Crystal & Space group & Functional & Remark & Formation energy from the elements [eV per atom] & measured \\
\hline
Na4MoN2S2 & P-1 & r2SCAN & - & -0.88 & - \\
rhombohedral rubidium hafnium chloride & R-3, #148 & WC & doubtful: it includes the strain energy of another functional's geometry & -2.04 & - \\
VMo & Pm-3m & WC & doubtful: it includes the strain energy of another functional's geometry & -0.12 & - \\
orthorhombic ScTeSe & Cmcm, #63 & r2SCAN+SOC & doubtful: it includes the strain energy of another functional's geometry & -1.43 & - \\
monoclinic Ca$_6$O$_5$F & C2/m, #12 & AM05 & doubtful: it includes the strain energy of another functional's geometry & -2.97 & - \\
TiTaNbRu3 & P4mm & PET-MAD-S 1.6 (machine-learned potential) & - & -0.49 & - \\
monoclinic RhPoAt & C2/m, #12 & r2SCAN+D3(BJ)-ATM+SOC & doubtful: it includes the strain energy of another functional's geometry & -0.12 & - \\
rhombohedral TaNb$_2$C$_2$ & R-3m, #166 & PBEsol & - & -0.64 & - \\
trigonal SnHgS$_2$ & P-3m1, #164 & LDA & doubtful: it includes the strain energy of another functional's geometry & -0.29 & - \\
hexagonal MgRh$_2$ & P6$_3$/mmc, #194 & PET-OMAD-S (machine-learned potential) & - & -0.26 & - \\
Ti3S2SeTe3 & R3 & MS-B86bl & doubtful: it includes the strain energy of another functional's geometry & -0.99 & - \\
tetragonal SnPtO$_4$ & I4$_1$md, #109 & r2SCAN+rVV10 & - & -1.29 & - \\
rhombohedral CuInSn & R-3m, #166 & HSE06 & doubtful: it includes the strain energy of another functional's geometry & -0.01 & - \\
monoclinic FePdNi$_4$ & C2/m, #12 & MACE-MPA-0 (machine-learned potential) & - & -0.03 & - \\
tetragonal CrRh$_2$ & I4/mmm, #139 & MS-PBEl & doubtful: it includes the strain energy of another functional's geometry & -0.02 & - \\
tetragonal SrCuNiP$_2$ & I-4m2, #119 & r2SCAN & - & -0.74 & - \\
monoclinic KZrO$_3$ & C2/m, #12 & PBEsol & doubtful: two programs disagree under PBEsol & -2.57 & - \\
tetragonal ordered Hf$_{2.5}$Ti$_{0.5}$ZrO & I4/mmm, #139 & TM & doubtful: it includes the strain energy of another functional's geometry & -1.11 & - \\
tetragonal YHfNi & P4/nmm, #129 & HSE06 & doubtful: it includes the strain energy of another functional's geometry & -0.33 & - \\
monoclinic AgAuC$_2$N$_2$S$_2$ & Cc, #9 & AM05 & doubtful: it includes the strain energy of another functional's geometry & 0.36 & - \\
tetragonal ordered Hf$_{0.2}$Ti$_{0.8}$C & I4/m, #87 & PBEsol & - & -0.91 & - \\
orthorhombic ordered YbNi$_2$As$_{0.5}$P$_{1.5}$ & Amm2, #38 & r2SCAN & - & -0.97 & - \\
monoclinic ordered Na$_{0.5}$Li$_{0.5}$RuO$_3$ & C2, #5 & PBEsol & - & -1.29 & - \\
Li8Be4SnGe3 & P-43m & MACE-MPA-0 (machine-learned potential) & - & -0.19 & - \\
cubic Ta$_3$Mo$_{13}$ & Pm-3m, #221 & HSE06 & - & -0.10 & - \\
rock-salt SrS & Fm-3m & PBEsol & - & -2.20 & formation enthalpy = -473 kJ/mol, or -2.45 eV/atom (298 K, thermochemical tables) \\
monoclinic ordered Mg$_{0.25}$Cd$_{0.5}$Zn$_{0.25}$O & Cm, #8 & HSE06 & - & -1.54 & - \\
monoclinic strontium triarsenide & C2/m, #12 & LDA & - & -0.63 & - \\
hexagonal Ta$_2$IrAl$_3$ & P6$_3$/mmc, #194 & HSE06 & doubtful: it includes the strain energy of another functional's geometry & -0.69 & - \\
Pb10Mg2Te5Se6S & I4mm & N12 & doubtful: it includes the strain energy of another functional's geometry & -0.41 & - \\
monoclinic TaTiSi$_3$C$_5$ & Cm, #8 & r2SCAN & - & -0.16 & - \\
cubic Ca$_6$Mg$_2$O & Fm-3m, #225 & mBEEF & doubtful: it includes the strain energy of another functional's geometry & -0.67 & - \\